Within r²SCAN+D3(BJ), the (110) surface of cubic BAs (F-43m) (8.5 Å film) is found to have an IP of 5.42 eV.

Within HSE, a (110)-oriented surface of TiSnS$_{4}$ (Imma, #74) (12.5 Å thick layer) is found to have an IP of 6.57 eV.

Within PBE+D3(BJ), a two-dimensional (2D) nanosheet of BiSbTe$_{3}$ (P2/m, #10) (2-layer stack) is found to have an IP of 4.80 eV.

A (10-10)-oriented surface of wurtzite InP (P6$_{3}$mc, #186) (10.9 Å thick layer) was studied in GGA-PBE, where its IP equals 5.16 eV. Experiment gives InP (phase not stated) an ionisation energy of 5.69 eV (photothreshold).

Within GGA-PBE, a (11-20)-oriented surface of PbSb2O6-type SrSb$_{2}$O$_{6}$ (P-31m, #162) (10.7 Å thick layer) is found to have an IP of 7.11 eV.

A two-dimensional (2D) nanosheet of Si$_{7}$C was studied in GGA-PBEsol, where its IP equals 4.76 eV.

Within LDA, a sheet of 3R-MoS2 (R3m) (3 layers) (remark: doubtful) is found to have an IP of 5.36 eV. Experimentally, MoS2 (2H monolayer, P63/mmc) has an ionisation energy of 6.02 eV (monolayer, UPS).

A two-dimensional (2D) nanosheet of 1T-SnSe$_{2}$ (5-layer stack) was studied in HSE06@PBE, where its IP equals 6.24 eV.

A two-dimensional (2D) nanosheet of GeBi$_{2}$Te$_{4}$ (R-3m, #166) (1 ML) was studied in SCAN, where its IP equals 5.29 eV.

A two-dimensional (2D) nanosheet of InGa$_{5}$S$_{6}$ was studied in HSE06@PBE (remark: doubtful), where its IP equals 6.85 eV.

A (0001)-oriented surface of α-Ga$_{2}$O$_{3}$ (4.5 Å thick layer) was studied in r²SCAN, where its IP equals 6.31 eV.

Within LAK, the (11-20) surface of Pb3S2Se (P-3m1) (8.4 Å film) is found to have an IP of 4.76 eV.

A (100)-oriented surface of BaMgSi (P4/nmm, #129) (4.6 Å thick layer) was studied in r²SCAN, where its IP equals 1.91 eV.

A (11-20)-oriented surface of GeSi$_{5}$ (P3m1, #156) (5.8 Å thick hydrogen-passivated film) was studied in HSE06@PBE, where its IP equals 5.21 eV.

A (001)-oriented surface of InNbO$_{4}$ (P2/c, #13) (5.1 Å thick layer) was studied in r²SCAN, where its IP equals 7.20 eV.

Within BLYP, a (110)-oriented surface of orthorhombic tridymite (SiO$_{2}$) (C222$_{1}$, #20) (4.4 Å thick layer) is found to have an IP of 8.15 eV. When SiO2 (amorphous) is measured, the ionisation energy is 9.4 eV.

Within r²SCAN, a (010)-oriented surface of ordered Hf$_{0.5}$Zr$_{0.5}$O$_{2}$ (Pc, #7) (10.5 Å thick layer) is found to have an IP of 7.44 eV.

Within HSE06@PBE, a (110)-oriented surface of zinc-blende GaP (F-43m, #216) (5.8 Å thick layer) is found to have an IP of 5.81 eV. Measurements on the (110) surface of GaP (F-43m) find an ionisation energy of 6.01 eV ((110) face).

Within LDA, a two-dimensional (2D) nanosheet of BiSbSe$_{2}$I$_{2}$ (Pmc2$_{1}$, #26) (2-layer stack) is found to have an IP of 6.00 eV.

A (11-20)-oriented surface of hexagonal Li$_{3}$P (P6$_{3}$/mmc, #194) (6.3 Å thick layer) was studied in r²SCAN, where its IP equals 4.22 eV.

A two-dimensional (2D) nanosheet of Cd$_{2}$I$_{2}$BrCl was studied in GGA-PBE, where its IP equals 6.58 eV.

A (100)-oriented surface of beta-BaCu$_{2}$S$_{2}$ (3.9 Å thick layer) was studied in rev-vdW-DF2, where its IP equals 2.37 eV.

Within HSE, a (010)-oriented surface of ordered InBr$_{0.5}$I$_{0.5}$ (Amm2, #38) (9.3 Å thick layer) is found to have an IP of 5.19 eV.

A two-dimensional (2D) nanosheet of CdI2-type PtSe$_{2}$ (1 ML) was studied in LDA, where its IP equals 5.88 eV.